- tetragonal Mn2CoNi (110) surface (P4/mmm), 8.1 Å thick film: PW91 work function Φ 4.40 eV
- LiZn, thin (111)-oriented layer, roughly 14 Å in thickness, outermost Zn sites occupied by Cd: LDA work function Φ 4.15 eV
- Zr2AlN MAX phase: GGA-PBE calculated VBM–CBM gap 0.00 eV
- SnP (I4mm), (100) surface, 5.8 Å film: PW91 work function Φ 4.68 eV
- trigonal ordered Cs0.5Rb0.5Cl (10-10) surface (P-3m1), 4.0 Å thick film: HSE06@PBE calculated VBM–CBM gap 5.69 eV
- cubic ZnTe (110) surface (F-43m), 8.7 Å thick film: WC E_vac − E_VBM 5.26 eV; vs experimental value: ionisation energy = 5.76 eV ((110) face)
- FeB-type MnB (001) surface (Pnma), 8.2 Å thick film: LDA total magnetic moment per atom 0.73 μ_B/atom
- orthorhombic Al2InGaTe3Se (Immm): r²SCAN E_form -0.29 eV atom⁻¹